Simulation summary

* bcc K(110)/cubic NaF(100) interface, coincidence cell 2: r²SCAN+rVV10 with HSE06 band edges (remark: this method failed a lab check: a barrier's change between two metals on one substrate) ΦBn 1.59 eV, ΦBp 7.25 eV
* orthorhombic TmNi₂RuBe₂ (Cmmm): LDA shear modulus G 87 GPa, elastic modulus 223 GPa
* rhombohedral scandium oxide (R3̄c): r²SCAN atomic volume 11.7 Å3/atom [measured: Sc2O3 (Ia-3): volume 11.92 Å³/atom (diffraction)]
* cubic TbHg(100)/cubic SrO(100) interface, coincidence cell 2: r²SCAN+rVV10 with HSE06 band edges (remark: this method failed a lab check: a barrier's change between two metals on one substrate; 4f levels left out) ΦBn 1.61 eV, ΦBp 3.17 eV
* cubic RbCl(100)/monoclinic ZrO₂(111̄) heterostructure: r²SCAN+rVV10 with HSE06 band edges Ev(RbCl) - Ev(ZrO₂) -0.207 eV, Ec(RbCl) - Ec(ZrO₂) 0.884 eV
* orthorhombic YFeO₃(001) with a fluorite CaF₂(110) overlayer, coincidence cell 2: r²SCAN+rVV10 ideal work of separation (W_sep) 1.25 J/m^2, shortest interatomic distance across the interface 2.23 Å, interface dipole barrier -1.46 eV
* Pnma Ni2Ge(100) on Fm-3m SrO(100): r²SCAN+rVV10 with HSE06 band edges (remark: this method failed a lab check: a barrier's change between two metals on one substrate) ΦBn 1.64 eV, ΦBp 3.13 eV
* trigonal MgCl₂(0001)/tetragonal AgGaS₂(110) heterostructure: r²SCAN+rVV10 with HSE06 band edges Ev(MgCl₂) - Ev(AgGaS₂) -2.49 eV, Ec(MgCl₂) - Ec(AgGaS₂) 2.24 eV
* TiO₂(112) (I4₁/amd)/α-CdP₂(100) heterostructure: r²SCAN+rVV10 with HSE06 band edges Ev(TiO₂) - Ev(CdP₂) -3.06 eV, Ec(TiO₂) - Ec(CdP₂) -1.59 eV
* tetragonal Mg₆CdZnO₈ (P4/mmm), (2 0 1) face: r²SCAN surface energy γ 1.13 J/m^2
* orthorhombic MgZnIn₂N₂S₂ (Pca2₁): HSE calculated smallest direct gap 1.63 eV, calculated band gap in the presence of spin-orbit coupling 1.62 eV
* trigonal La₂O₃(0001) with a bcc W(111) overlayer: r²SCAN+rVV10 shortest interatomic distance across the interface 1.96 Å, interface dipole barrier 1.40 eV
* tetragonal Mo₂B(001)/rock-salt TbN(100) interface: r²SCAN+rVV10 with HSE06 band edges (remark: this method failed a lab check: a barrier's change between two metals on one substrate; 4f levels left out) ΦBn -0.236 eV, ΦBp 0.965 eV
* rhombohedral Bi₂GeTe₄(0001) with a hexagonal WSe₂(0001) overlayer: r²SCAN+rVV10 ideal work of separation (W_sep) 0.270 J/m^2, shortest interatomic distance across the interface 3.59 Å, interface dipole barrier -0.0204 eV
* rhombohedral Ba₄PdN₂Br (R3̄m): r²SCAN+rVV10 shear modulus G 13 GPa, elastic modulus 36 GPa
* Td-WTe₂(001)/trigonal MgI₂(0001) interface: r²SCAN+rVV10 with HSE06 band edges (remark: this method failed a lab check: a barrier's change between two metals on one substrate) ΦBn 2.09 eV, ΦBp 2.05 eV
* tetragonal Ta₃Mn₃N (I4₁md): r²SCAN (remark: the magnetic order is undecided) maximum magnetic moment on an individual atom 3.09 μB, magnetisation μ0M 0.32 T, magnitude of the spin polarization at the Fermi level 22 %, FM stabilisation energy against the most favourable competing order -60 meV per magnetic atom
* cubic NaBr(100) with a fcc Au(100) overlayer: r²SCAN+rVV10 (remark: this method failed a lab check: work of separation) ideal work of separation (W_sep) 0.474 J/m^2
* rhombohedral RbHoO₂(101̄1) with a fluorite CaF₂(111) overlayer, coincidence cell 3: r²SCAN+rVV10 ideal work of separation (W_sep) 0.568 J/m^2, shortest interatomic distance across the interface 2.29 Å, interface dipole barrier 2.38 eV
* tetragonal SnO₂(100) with a trigonal ZrTe₂(0001) overlayer, coincidence cell 2: r²SCAN+rVV10 shortest interatomic distance across the interface 3.06 Å, interface dipole barrier -1.20 eV
* Fm-3m TiN(100) on Pnnm Ti2Se(100): r²SCAN+rVV10 ideal work of separation (W_sep) 1.88 J/m^2, shortest interatomic distance across the interface 1.95 Å, Φ(TiN) − Φ(Ti₂Se) -0.937 eV
* Na/InAs(110) stack: r²SCAN interface energy per unit area -0.962 J/m^2
* orthorhombic CaNb₂O₄ (Pbcm): GGA-PBEsol mass density 5.56 g/cm³, signed distance to the hull of all other phases (positive above) 17 meV per atom
* trigonal MgBr₂(0001)/trigonal Ho₂O₂Se(0001) heterostructure: r²SCAN+rVV10 with HSE06 band edges (remark: 4f levels left out) Ev(MgBr₂) - Ev(Ho₂O₂Se) -3.56 eV, Ec(MgBr₂) - Ec(Ho₂O₂Se) -1.06 eV
* cubic BeS(100) with a rock-salt MgO(100) overlayer: r²SCAN+rVV10 ideal work of separation (W_sep) 1.32 J/m^2, shortest interatomic distance across the interface 1.57 Å, interface dipole barrier -2.28 eV
* Zr3ReOsSi2 (I41md), (001) surface: r²SCAN surface energy γ 1.76 J/m^2
* stannite Ag₂ZnSnS₄(110) with a monoclinic HfO₂(111) overlayer: r²SCAN+rVV10 ideal work of separation (W_sep) 0.789 J/m^2, shortest interatomic distance across the interface 2.00 Å, interface dipole barrier -0.428 eV
* rhombohedral SrTaN₂ (R3̄m): r²SCAN B0 197 GPa
* hexagonal Y₃CuGeS₇ (P6₃): r²SCAN ΔEf -1.68 eV atom⁻¹
* cubic CdF₂(110) with a CrB-type NiB(111) overlayer: r²SCAN+rVV10 shortest interatomic distance across the interface 1.40 Å, interface dipole barrier 0.765 eV
* orthorhombic AlGaN₂(010) [wurtzite (10-10)] with a hexagonal Ti₂AlC(0001) overlayer: r²SCAN+rVV10 shortest interatomic distance across the interface 2.03 Å, interface dipole barrier 0.757 eV
* Fm-3m AgCl(110) on Pnma CaSnO3(100), fit 2: r²SCAN+rVV10 ideal work of separation (W_sep) 1.27 J/m^2, shortest interatomic distance across the interface 2.10 Å, interface dipole barrier -0.323 eV